| formula | space group | case | method | remark | result | lab value |
|---|---|---|---|---|---|---|
| amorphous indium zinc oxide with an atomic In:Zn ratio of 5:1 | - | O atom (bonded to 4 In at 2.15 to 2.26 Å), melt-quench model no. 2, without defects | HSE06 on r2SCAN geometries | such values missed their lab check; a learned potential made the glass; the sign means little, as η is near 1 | ¹⁷O NMR quadrupolar coupling parameter C_Q -1.84 MHz | - |
| gas-phase dissociative ionization e⁻ + Ta(NEt2)3 → Ta(NEt2)2 + NEt2⁺ (rearranged) + 2 e⁻ | - | - | r2SCAN-D4//ωB97X-D3(BJ) | not checked against measurements | 0 K thermochemical threshold energy 8.66 eV | - |
| dissociative (e,2e) reaction of gas-phase TiF(NH2) leading to neutral Ti(NH2) and the F⁺ ion | - | - | PBE0-D3(BJ)//ωB97X-D3(BJ) | not checked against measurements | 0 K thermochemical threshold energy 23.76 eV | - |
| Si44O66 model of amorphous SiOₓ with x = 1.5 | - | reaction Si-O + HF → Si-F + H-O of one molecule with one Si-O bond, pristine network before the molecule arrives, at one representative 1.64 Å bond from the attacked Si in its SiO4 unit to the leaving O, which bridges 2 Si at 124° | r2SCAN+rVV10 | the glass is a bond-switching model | Bader charge on Si at the site of attack 3.25 e; AIM charge on the departing oxygen atom -1.64 e | - |
| bare TiC(100) | - | - | r2SCAN+rVV10 | - | workfunction 4.51 eV | - |
| (010) surface of antipolar orthorhombic (Pbca) ZrO2 | - | long axis a, with water at a chemical potential of -1.0 eV from a free molecule's energy at 0 K, lowest termination found | r2SCAN+rVV10 | this method missed its lab check | surface energy 1.17 J/m² | - |
| β-Si3N4(0001) with surface group densities of 6.0 nm⁻² (OH) and 6.0 nm⁻² (NH) | - | reaction O-H* + MoCp2H2 → O-MoH2(C5H5)* + CpH (MoCp2H2 = bis(cyclopentadienyl)dihydridomolybdenum), 1.50 nm² periodic slab, gas held at 10 Pa | transition-state theory on rev-vdW-DF2//r2SCAN+rVV10 | this method missed its lab check on sticking probabilities; the slab has a lower form | log10(r_net / s⁻¹) per site at 150 °C, competing reactions neglected -10.6; log10(r_net / s⁻¹) per site at 250 °C, competing reactions neglected -8.8; log10(r_net / s⁻¹) per site at 350 °C, competing reactions neglected -7.6; log10(r_net / s⁻¹) per site at 450 °C, competing reactions neglected -6.7 | - |
| zincblende Al0.75Sc0.25N with 8.33% In cation substitution | - | no applied stress, one SQS realization with cell contents Al32Sc12In4N48 | r2SCAN+rVV10 | - | effective number of nearest neighbors of N 3.8; mean bond length around N 1.950 angstrom | - |
| gas-phase DEA channel PtCl2(CO) + e⁻ → PtCl2⁻ + CO | - | - | CCSD(T)//ωB97X-D3(BJ) | not checked against measurements | 0 K thermochemical threshold energy -2.02 eV | - |
| interstitial B at the coincidence interface of Al3Sc(111) with Ru(0001) | - | one solute atom per 0.87 nm², matched at 3:13 surface cells, rotated by 16.1°, Ru strained by 2.7% and 2.7% | DFT-PBEsol | the same calculation in r2SCAN missed its lab check; an idealized interface, with no sites tried inside the Ru; the conductor would break within itself first | Δ(2γ_int) per solute atom in the Rice-Wang model, solute on the Al3Sc fracture surface (negative = embrittling) 0.61 eV | - |
| the reaction HI* + O* → OH* + I* on Cu(111) | - | - | RPBE//rev-vdW-DF2 | probably too high; no saddle, as the path falls straight to the products; the top lies below the separated reactants or products | maximum energy along the proposed reaction path, relative to the separately adsorbed reactants -0.12 eV | - |
| wurtzite AlN with B on an Al site and O on an N site, paired, at the 180° domain wall on (10-10) | - | IDB* inversion domain boundary, zigzag, net defect charge +1e, x, y, z = (0.333, 0.667, 0) and (-0.333, 0.333, 0) in the nonpolar parent phase, one defect in every 93 Å² of boundary | LDA on r2SCAN+rVV10 geometries | not checked against measurements; uncorrected for its images' field, which can attract the wall | defect binding energy at the domain wall, where positive values favour binding 0.344 eV; magnitude of ΔE between the domains on either side of the wall 0.000 eV | - |
| amorphous indium gallium zinc oxide with an atomic ratio of In:Ga:Zn = 1:1:4 | - | O atom (neighbours Ga at 1.91 Å (which has 4 O), Ga at 1.91 Å (4 O), Zn at 2.08 Å (4 O), In at 2.31 Å (5 O)), melt-quench model no. 2, without defects | HSE06 ΔSCF on r2SCAN geometries | not checked against measurements; a learned potential made the glass | O 1s core-level shift (CLS) from the mean O binding energy in the pristine film 0.86 eV | - |
| gaseous AsH2I | - | name: iodoarsine | ωB97M-V without VV10//ωB97X-D3(BJ) | not checked against measurements | isotropic static electronic polarizability 10.3 Å³ | - |
| hydroxylated monoclinic HfO2(001), with 7.6 bridging OH per nm² | - | reaction O-H* + Ti(OiPr)4 → O-Ti(OiPr)3* + iPrOH (first ligand exchange), 1.06 nm² cell | transition-state theory on r2SCAN+rVV10 | this method missed its lab check on barriers; a lower path may exist; crowded by its periodic images | log₁₀ of the first-order rate constant for reaction from the adsorbed state, in s⁻¹, at 100 °C 9.2; log₁₀ of the first-order rate constant for reaction from the adsorbed state, in s⁻¹, at 200 °C 10.0; log₁₀ of the first-order rate constant for reaction from the adsorbed state, in s⁻¹, at 300 °C 10.5; log₁₀ of the first-order rate constant for reaction from the adsorbed state, in s⁻¹, at 400 °C 10.8 | - |
| pristine (111) face of Cu2O | - | ordered monolayer of the thiol C11H24OS (R-SH → RS* + H*, R = 11-hydroxyundecyl, H* on a surface anion), molecular coverage 4.84 nm⁻², 3 per periodic cell | rev-vdW-DF2 | this kind of calculation missed its lab check; such changes were mostly too negative; a non-stoichiometric surface may be more stable; the molecules pull a cation off the surface, and may etch it | coating-induced vacuum level shift without band bending -0.60 eV | - |
| epsilon-TiH2 | I4/mmm | - | rev-vdW-DF2 | not checked against measurements | heat of formation -0.52 eV atom⁻¹ | formation enthalpy -144 kJ/mol (the most negative of five values that differ by 15%) |
| decomposition of surface-bound BNB to surface-bound BN and boron adatom on Ir(111) | - | - | r2SCAN+rVV10//rev-vdW-DF2 | not checked against measurements | reaction energy with each species adsorbed separately 0.81 eV | - |
| Be/Zr co-substituted wurtzite AlN with cation-site fractions of 16.7% Be and 16.7% Zr | - | stress-free, Al32Be8Zr8N48 SQS supercell, one configuration, monodomain | DFT (r2SCAN) | the same calculation in r2SCAN+rVV10 missed its lab check | piezoelectric charge coefficient (d33) 13.2 pm/V; piezoelectric charge coefficient (d31) -4.9 pm/V; piezoelectric charge coefficient (d15) -1.1 pm/V; film piezoelectric modulus d33,f under substrate clamping, along c 8.66 pm/V | - |
| SiH(NMe2)3 adsorbed on amorphous SiO2 with 4.1 Si-CH3 per nm² | - | not dissociated, surface concentration 0.69E14 cm-2 | r2SCAN+rVV10 | one small patch, and a learned potential made the glass | Bader net charge on the adsorbed molecule or its fragments 0.01 e; ΔE_vac on adsorption 0.07 eV | - |
| Si(111) covered by 1 ML H (one per top Si atom) | - | etch step (*Si)2SiF2 + HCl(g) → (*Si)SiClF2 + *SiH (HCl breaking the Si-Si back bond; once the site has reacted with 1 HF), surface unit cell of 1.15 nm² | transition-state theory on rev-vdW-DF2//r2SCAN+rVV10 | r2SCAN+rVV10 missed its lab check on barriers | log10 of the reaction rate per free site (s⁻¹) from the gas at 1 Torr and 25 °C -16.7; log10 of the reaction rate per free site (s⁻¹) from the gas at 1 Torr and 250 °C -8.4; log10 of the reaction rate per free site (s⁻¹) from the gas at 1 Torr and 600 °C -3.9; log10 of the first-order rate constant in s⁻¹ for reaction of the adsorbed reactant at 25 °C -10.4; log10 of the first-order rate constant in s⁻¹ for reaction of the adsorbed reactant at 250 °C -1.0 | - |
| rutile-type TiO2 with 7 Ge substituted for Ti per 8 formula units | - | one quasi-random cell, stress-free, space group Immm, the ideal rutile cell's axes a ≤ b, single domain at 0 K and fixed strain | r2SCAN+rVV10 with PBEsol's Born charges and ε∞ | this method missed its lab check; undoped rutile TiO2 comes out much too soft | lowest eigenvalue of ε(0) 13.7; second-largest eigenvalue of the total (electronic + ionic) dielectric tensor 17.5; ε_static (largest eigenvalue) 19.3 | - |
| gas-phase reaction Zr(iPr)4 → Zr(iPr)3 + iPr | - | - | PBE0-D3(BJ) | - | reactant Zr-C distance to the leaving group 2.233 angstrom; total WMBO to the leaving ligand 0.81; reciprocal of the compliance constant of the bond that breaks 171 N/m; net Bader charge on the leaving group in the reactant -0.54 e; electronic dissociation energy to frozen fragments 322 kJ mol⁻¹ | - |
| 2-atom copper nucleus on clean θ-TaN(0001) (Ta-terminated) | - | most stable cluster geometry obtained, surface reaction not included | r2SCAN+rVV10 | this method missed its lab check; the program warned about an electronic state; the slab's magnetism may be an artefact | Eb/n relative to isolated adatoms (positive = attractive) 0.05 eV; detachment energy of one atom to an isolated adatom 0.09 eV; energy per atom above the bulk-metal reference -0.08 eV; Eb = (E_slab + n E_atom − E_cluster/slab)/n 4.22 eV | - |
| CH3CCH(a) → CH3CC(a) + H(a) on NiAl(110)-Al/Ni | - | - | rev-vdW-DF2 | not checked against measurements | reaction energy with each species adsorbed separately 0.39 eV | - |
| SiCl3OCH3 surface species on a NbSi2(10-12) slab with silicon termination | - | - | optB88-vdW//rev-vdW-DF2 | the same calculation in rev-vdW-DF2 missed its lab check on binding energies | Gibbs free energy change on adsorption (harmonic) at 200 °C and 10 Pa 0.66 eV; Gibbs free energy change on adsorption (harmonic) at 300 °C and 10 Pa 0.92 eV; Gibbs free energy change on adsorption (harmonic) at 400 °C and 10 Pa 1.17 eV | - |
| reaction Cu(dmap)2* → Cu(CH3N(CH3)CH2C(CH3)O)(dmap)* + H* on Al-terminated θ-CuAl2(001) precovered with 5.5 CH3 per nm² | - | 1.83 nm² cell, dmap: 1-dimethylamino-2-propoxide | rev-vdW-DF2 | this method missed its lab check on clean surfaces' barriers; the surface itself rearranges; the layer rearranges into a higher form than its reference, and a lower one may exist | activation energy from the adsorbed reactant 1.92 eV; apparent activation barrier, referenced to the gas-phase reactant -1.71 eV | - |
| the reaction CH3NC* → CH2NC* + H* on Rh(111) | - | - | rev-vdW-DF2 | this method missed its lab check | activation energy from the adsorbed reactant 0.88 eV | - |
| (111)-oriented bixbyite In2O3 hydroxylated to 3.4 bridging OH per nm² and then covered with 1.1 adsorbed HF per nm² | - | surface unit cell of 1.78 nm² | r2SCAN+rVV10 | a rebuilt layer, which a real surface needn't reach | mean net atomic charge (Bader) of added H with 1 O neighbors 0.62 e; mean H-O bond length for added hydrogen bonded to 1 O 0.981 angstrom | - |
| Si-N hydrolysis reaction, assisted by H2PO4⁻, in aqueous etching of silicon nitride (modeled as a Si(NH2)2F-NHSiH3 cluster) | - | associative pathway, 3 additional explicit waters, etchant concentration 1 mol/L | ωB97M-V/C-PCM//B3LYP-D4 | this method missed its lab check; the change with temperature is unreliable; ωB97M-V's Si-N barriers are far below those from measured etch rates | log10 of the per-bond transition state theory rate in s⁻¹ at 80 °C in 1 M etchant 5.4; log10 of the per-bond transition state theory rate in s⁻¹ at 160 °C in 1 M etchant 4.9 | - |
| SiCl2I(ads) → SiClI(ads) + Cl(ads) on tetragonal MoSi2(110) (Mo/Si termination) | - | - | harmonic transition-state theory on rev-vdW-DF2 | this method missed its lab check on barriers | log10(kf/s⁻¹) at 200 °C 11.8; log10(kf/s⁻¹) at 300 °C 12.0; log10(kf/s⁻¹) at 400 °C 12.1; log10 of the reverse rate constant in s⁻¹ at 300 °C, per site at unit coverages 11.9 | - |
| amorphous Al2O3 with 7.2 F atoms/nm² | - | surface O atom (bonded to 2 Al; 4.2 Å below the adsorbate-free surface's top heavy atom) beside intact adsorbed ZrCl4, surface coverage 0.90 nm⁻² | r2SCAN ΔSCF on r2SCAN+rVV10 geometries | its lab check passed, but had no case like this; one small patch, and a learned potential made the glass; the surface is metastable, as it has a lower form; a bond of the surface opens | O 1s binding energy (referenced to the vacuum level of the adsorbate-free surface, calibrated to one measured line) 537.26 eV; ΔEB(O 1s) relative to the substrate line -0.46 eV; ΔBE_initial(O 1s) vs. substrate peak -0.28 eV; final-state relaxation term in BE(O 1s) − BE(substrate O 1s) -0.18 eV | - |